Computed values

formula; symmetry; case; method; remark; result; observed
cubic K2SiF6; Fm-3m; -0.8% uniaxial strain along [001]; DFT-PBE; doubtful; reciprocal of the direction-averaged inverse hole effective mass 6.283 m₀; -
high quartz (SiO2); -; (0001) plane strained biaxially by -0.5%; PET-OMat-S (machine-learned potential); -; atomic volume 14.0 A^3/atom; unstrained SiO2 (P6222): volume 13.23 Å³/atom (diffraction)
MnFeTi4O8; F-43m, #216; -; DFT (r2SCAN); doubtful; total magnetic moment per atom 0.36 μB per atom; -
InCu7O4; C2/m, #12; -; revTPSS; -; computed minimum vertical band gap 0.526 eV; -
MgZn3Se4; Pm; -; DFT-PBEsol; -; "density 4.765 g/cm³; mean NN distance 2.454 angstrom; lattice parameter a 6.617 angstrom; lattice constant b 4.032 angstrom; cell parameter along the c axis 7.006 angstrom; ∠(a, c) of the conventional cell 90.03 °"; -
In2AlP2As; P3m1, #156; -; SevenNet-0 (machine-learned potential); -; bulk modulus B0 55 GPa; -
Ga4SeS3; P3m1, #156; uniaxially strained by +2.4% along [1-100]; HSE06@PBE; -; computed minimum vertical band gap 1.901 eV; -
TiMoC2; R-3m, #166; at 9 GPa; DFT-PBE; -; atomic volume 9.9 A^3/atom; -
GaAlSe3; R-3, #148; -; MACE-MPA-0 (machine-learned potential); without LO-TO splitting; ω_max(Γ) 268 cm⁻¹; -
CePdGa6; P4/mmm; -; DFT (r2SCAN); -; "lattice parameter a 4.346 angstrom; cell parameter along the c axis 7.806 angstrom; density 7.489 g/cm³; mean NN distance 2.602 angstrom; minimum first-shell distance around Pd 2.560 angstrom; first-shell Pd bond distance (max.) 2.560 angstrom"; a = 4.345, c = 7.917 Å (layered tetragonal, single crystal X-ray diffraction)
InAlGa2N3P; Pm, #6; -; DFT (LDA); -; E_f -0.54 eV atom⁻¹; -
Sr3V2O8; R-3m, #166; uniaxially strained by -1.2% along [0001]; DFT-PBEsol; doubtful; reciprocal of the direction-averaged inverse hole effective mass 2.114 m₀; -